Computed values

r²SCAN gives B32 LiGa a volume per atom of 14.7 Å^3/atom. Experimentally, it has a volume of 14.67 Å³/atom (diffraction).